Computed values

derived from AMSET without the carriers' screening of phonons (r2SCAN's bands fitted to HSE06's, with spin-orbit coupling), and from the phonons' Boltzmann equation (r2SCAN+rVV10) gives Ba3(BO3)P in P63/mmc a figure of merit zT at 900 K and optimal hole doping, with κl scaled from its 300 K value of 0.542.
r2SCAN+rVV10 predicts that ZnAlPS in R3m has a mean linear thermal expansion coefficient at 300 K within the full quasi-harmonic approximation (r2SCAN) of 5.5 10⁻⁶/K, an absolute ratio of negative- to positive-Grüneisen mode contributions to thermal expansion at 300 K, calculated with r²SCAN of 11 % and a (∂T/∂P)_S at 300 K (r2SCAN+vdW) of 2.71 K/GPa.
r2SCAN+rVV10 gives Rb2SiAs2 in Ibam a mean atomic volume of 31.7 Å³ per atom.
r²SCAN gives Cd3Te2S in Cc (temperature: 300) a lattice thermal conductivity along the c axis at 300 K (BTE, r2SCAN) of 3.76 W/m·K.
strained cells' stresses (r2SCAN+rVV10) predicts that MgGeSb2 in I-42d has an input longitudinal modulus for the AMSET calculation of 74 GPa.
linear response in r2SCAN gives La5N4H in C2/m a dimensionless e-ph coupling constant of 0.461.
r²SCAN predicts that MnCo3Ga4 in I4/mmm has a mean atomic volume of 12.3 Å³ per atom.
r²SCAN gives Sc6Mg3O(01-12) surface in R-3m a WF of 3.15 eV.
r²SCAN predicts that ScNiIrSi3 in I4/mmm has a mean atomic volume of 15.4 Å³ per atom.
HSE predicts that K2ZnTe2 in Ibam has a calculated minimum direct energy gap of 3.09 eV. In the lab, it shows a band gap of 3.0 eV (powder, optical).
r²SCAN predicts that TiMoC2 in R-3m has a bulk modulus K of 310 GPa.
DD-r2SCANH with spin-orbit coupling predicts that Ag2ZnBr2Cl2 in Pmn21 has a calculated bandgap of 4.71 eV.
r²SCAN gives K2NiF4-type CaNdAlO4 in I4mm a mean atomic volume of 11.7 Å³ per atom.
GGA-PBEsol predicts that Ti4Zn3Al in Pmmm has a ΔEf of -0.26 eV/atom.
DD-r2SCANH with spin-orbit coupling predicts that ScInSe3 in Cmc21 has a calculated bandgap of 1.50 eV.
r2SCAN+U gives α-Cu3V2O8 a mean atomic volume of 11.9 Å³ per atom. In the lab, it shows a volume of 11.98 Å³/atom (diffraction).
r²SCAN gives Ra3Lu4O9 in R-3 a ΔEf of -3.42 eV/atom.
r²SCAN gives alpha-WB(112) surface a surface energy of 2.43 J m⁻².
r²SCAN predicts that ω-RhCu2Al7(111) surface has a surface energy of 1.38 J m⁻².
r2SCAN+U gives CaCu3Sn4O12 in Im-3 a highest Γ-point phonon frequency without LO–TO splitting of 696 1/cm, a fraction of the total IR intensity in the strongest line of 27 %, a maximum IR mode intensity of 3697 km/mol per formula unit, a ΣI_IR/V (all modes) of 60.08 km/mol per Å³ and a frequency ω of the phonon with the highest infrared intensity of 500 1/cm.
r2SCANh gives Bi2Si2O7 in C2/m (remark: without LO-TO splitting) a highest phonon wavenumber at q = 0 (without LO–TO splitting) of 1060 1/cm.
r2SCAN+U gives α-BiFeO3 (remark: without scattering by spins) a κL along a at 300 K (BTE, r2SCAN+U) of 3.88 W/m·K, a b-axis κL at 300 K from the phonon BTE with r2SCAN+U of 3.88 W/m·K, a r²SCAN+U Boltzmann transport lattice thermal conductivity κ_lat along [001] at 300 K of 3.76 W/m·K, a r2SCAN+U Boltzmann-transport lattice thermal conductivity κl along the highest-κ direction at 300 K of 3.88 W/m·K and an orientation-averaged κph at 300 K with all elements monoisotopic (Boltzmann transport, r2SCAN with a Hubbard U correction) of 3.84 W/m·K. When it is measured, the thermal conductivity is 2.17 W/(m K) (295 K, optothermal Raman thermometry).
r²SCAN predicts that ZrOsSi in Pnma has a shear modulus G of 110 GPa and a Young's modulus of 281 GPa.
r²SCAN gives CsCu3S3 in Pm-3n a r2SCAN BTE mean free path Λ50 at 50% thermal conductivity accumulation at 300 K of 41.1 nm and a relative weight of four-phonon processes in the scattering of heat-conducting phonons at 300 K (r2SCAN Boltzmann transport) of 12.7 %.
PBE0 predicts that In2SiO5 in C2/c (remark: without LO-TO splitting) has a highest phonon wavenumber at q = 0 (without LO–TO splitting) of 1021 1/cm.
r²SCAN predicts that the (100) surface of Zr4AsTe5 in C2/m has a WF of 5.03 eV.
r²SCAN gives D8m Mo5Si3(411) surface a surface energy of 2.58 J m⁻².
HSE06+D3 gives ilmenite NaSbO3 a ΔEf of -1.73 eV/atom.
r²SCAN gives brannerite-type CuV2O6 in C2/m a ΔEf of -2.12 eV/atom.
HSE06+D3 predicts that GeCl in R-3m (temperature: 300) has a lattice thermal conductivity along the most conductive direction at 300 K from the Boltzmann transport equation with HSE06 of 2.42 W/m·K, a directionally averaged lattice thermal conductivity κL of the isotopically pure crystal at 300 K from the HSE06 phonon BTE of 1.80 W/m·K, a four-phonon scattering fraction for heat-carrying phonons at 300 K (BTE, HSE06) of 43.0 % and a mean free path above which phonons carry half of the heat at 300 K (Boltzmann transport, HSE06) of 5.3 nm.
r2SCAN+U gives Li4CoTeO6 in C2 a ΔEf of -1.88 eV/atom.
r2SCAN+rVV10 with the gap of HSE06, with independent particles predicts that La3O3Se in R-3 has a thin-film extinction coefficient (k) at λ = 193 nm of 1.17 and a n (film, λ = 193 nm) of 2.36.